MgCd2HgS4 [P3m1], on the lattice of MgCd2HgSe4 by DFT-PBEsol -> elastic stiffness c33 62.67 GPa, elastic stiffness c44 16.88 GPa, Poisson's ratio (Hill) 0.242, longitudinal sound velocity v_l (polycrystalline) 3.617 km/s, transverse elastic wave velocity in the polycrystal 2.110 km/s, Debye temperature from elastic wave velocities 229.7 K
CoNi [C2/m] by DFT-HSE06 (remark: doubtful: it includes the strain energy of another functional's geometry) -> enthalpy of formation -0.07 eV per atom
Mo4 N3 [C2/m] by DFT-r2SCAN -> Debye temperature from elastic wave velocities 615.9 K
Al1 Cu1 Se2 [R3m] by GAM -> computed bandgap 0.00 eV [experiment: Al1 Cu1 Se2 (I-42d): band gap = 2.67 eV (295 K)]
C₈H₁₈N₂Te₄ [C2/m], at 0.5 GPa by revTPSS -> computed bandgap 0.62 eV
Cu2 Se3 Si1 [Cm], Cm-ordered by PET-OMat-S (machine-learned potential) -> Voigt–Reuss–Hill shear modulus 15.46 GPa, E_Hill 42.55 GPa, maximum zone-centre phonon frequency ω_max of the modelled cell 391.5 cm^-1, total energy with respect to the Cc-ordered phase 91.07 meV atom⁻¹, Poisson's ratio (Hill) 0.377, longitudinal sound velocity v_l (polycrystalline) 3.941 km/s
F1 Ir1 S1 [P3m1] by rev-vdW-DF2 (remark: without LO-TO splitting) -> highest optical phonon frequency at Γ 462 cm^-1
CrTa4VB6 [P2/m] by DFT-r2SCAN -> mass density 11.08 g/cm3, avg. NN distance r_NN 2.206 angstrom, cell length a 5.493 angstrom, unit-cell edge length b 3.170 angstrom, c lattice constant 7.672 angstrom, β angle of the conventional unit cell 90.01 °
C15 ZrMo2 [Fd-3m] by DFT-PBEsol (remark: without LO-TO splitting) -> highest optical phonon frequency at Γ 335 cm^-1
HfTi2Si3 [C2/c] by HSE12s+SOC -> density of states N(E) averaged over approximately E_F ± 0.4 eV 0.309 states/eV per atom
Sc2 Te1 [P6₃mc] by DFT-HSE06 (remark: doubtful: it includes the strain energy of another functional's geometry) -> enthalpy of formation -0.69 eV per atom
Mg1 Se2 Te4 Zn5 [P3m1] by PET-OMat-S (machine-learned potential) -> enthalpy of formation -0.59 eV per atom
La2 Sc1 Sn2 [Immm] by OFR2 (remark: doubtful: it includes the strain energy of another functional's geometry) -> enthalpy of formation -0.77 eV per atom
Ca1 Ge2 Sc1 Zn2 [P3̄m1], using the CaScCu₂Ge₂ cell parameters by r2SCAN-L -> computed bandgap 0.00 eV
B3 Ti2 Zr2 [C2/m] by DFT-r2SCAN -> enthalpy of formation -0.38 eV per atom
Y3AsS [P21/m] by DFT-HSE06 -> cell volume per atom 25.2 Å^3/atom
C1 Sb1 Ti2 [P6₃/mmc] by rev-vdW-DF2 -> cell volume per atom 14.9 Å^3/atom
C₄H₁₀F₄SiS₂ [P2₁/c], using the C₄H₁₀F₄GeS₂ cell parameters by r2SCAN+rVV10+SOC -> conduction-band effective mass 1.29 m_0
Sr2PdPt5Al4 [Cmmm] by PET-OMat-S (machine-learned potential) -> lowest ω_opt(Γ) (< 0 if imaginary) 50.94 cm^-1
C1 Sc2 Si1 Y1 [P4/mmm] by DFT-PBEsol -> cell volume per atom 18.4 Å^3/atom
Cs1 K2 Mn1 Se4 [I4̄2m] by PBEsol+DMFT -> highest long-lived on-site d-electron moment in the paramagnetic (PM) phase 2.429 μ_B, max. instantaneous d moment 2.867 μ_B
Li1 Se3 Ta1 [Pnma] by MACE-MPA-0+D3(BJ) (machine-learned potential) (remark: doubtful: it relaxed to a cell whose proportions differ from the given one's by over 8%) -> cell volume per atom 20.0 Å^3/atom
Bi1 Cd1 In1 [Pnma] by DFT-r2SCAN -> cell volume per atom 27.8 Å^3/atom
C₆H₁₂As₂O₈ [P1̄] by r2SCAN+D3(BJ) -> enthalpy of formation -0.62 eV per atom